Simulation summary

crystal; symmetry; case; lab value; functional; remark; result
HfSnS3Se; P3m1; neutral Sn interstitial, 24-atom cell, from the pure elements; -; DFT (LDA); doubtful: it includes the strain energy of another functional's geometry; ΔEf 0.79 eV
Zr-Fe compound Zr2Fe; No. 140; neutral point defect V_Fe, Zr-rich limit, 24-atom supercell; -; DFT (LDA); doubtful: it includes the strain energy of another functional's geometry; ΔEf 1.40 eV
zirconium germanate; No. 65; -; -; rigid-ion Morse (force field); -; "Hill shear modulus 135.2 GPa; Young's modulus E in the Hill approximation 348.5 GPa; Poisson's ratio (Voigt–Reuss–Hill average) 0.288; longitudinal wave velocity of the polycrystalline aggregate 8.932 km/s; polycrystalline shear wave velocity 4.870 km/s; Debye temperature from elastic wave velocities 725.9 K"
indium gallium aluminum phosphide In2Ga2AlP5; No. 8; neutral point defect In_Ga (site 1 of 2), 30-atom supercell, elemental reference states; -; SevenNet-0 (machine-learned potential); -; ΔEf 0.39 eV
cesium cadmium bromide; No. 194; (10-10) surface, film thickness 13.7 Å; -; revPBE; -; electron affinity χ 2.32 eV
Ga4AsP3; No. 215; -; -; PET-OMAD-S (machine-learned potential); -; "polycrystalline shear wave velocity 3.056 km/s; Debye temperature from elastic wave velocities 368.2 K"
WNbS2Se2; No. 187; point defect Bi_W, substituted fraction x = 1/4; -; DFT (LDA); doubtful: it includes the strain energy of another functional's geometry; energy of substitution 4.61 eV
MoWS2Se2; No. 187; neutral point defect V_Se, -1.5% biaxial strain in the (0001) plane of the ordered structure, 24-atom supercell; MoWS2Se2 (alloy, P63/mmc): optical gap 1.74 eV (nanostructure, UV-Vis absorbance); PBE+D3(BJ); -; "calculated largest eigenvalue gap in the neighborhood of the Fermi level 0.380 eV; calculated gap between the highest occupied and lowest unoccupied levels 0.380 eV"
Zn5S3Se2; No. 5; -; -; DFT (PBEsol); -; "unit cell dimension a 12.21 Å; unit-cell parameter b 5.466 Å; c-axis lattice parameter 8.639 Å; ρ_calc 4.728 g/cm³; mean nearest-neighbour (NN) spacing 2.343 Å; angle between the a and c axes of the conventional cell 135.0 °"
magnesium germanium nitride; No. 156; -; MgGeN2 (Pna21): band gap 4.28 eV (film, optical transmittance); PBE+D3(BJ); doubtful: the gap is so narrow that the bands may be crossed or inverted; calculated band gap Eg 0.02 eV
α-alumina; No. 167; -; formation enthalpy -3.4735 eV/atom (rhombohedral, 298 K); SevenNet-l3i5 (machine-learned potential); -; heat of formation -3.02 eV/atom
Pd2TeS3; -; 2D sheet; -; DFT (PBE); -; calculated band gap Eg 1.03 eV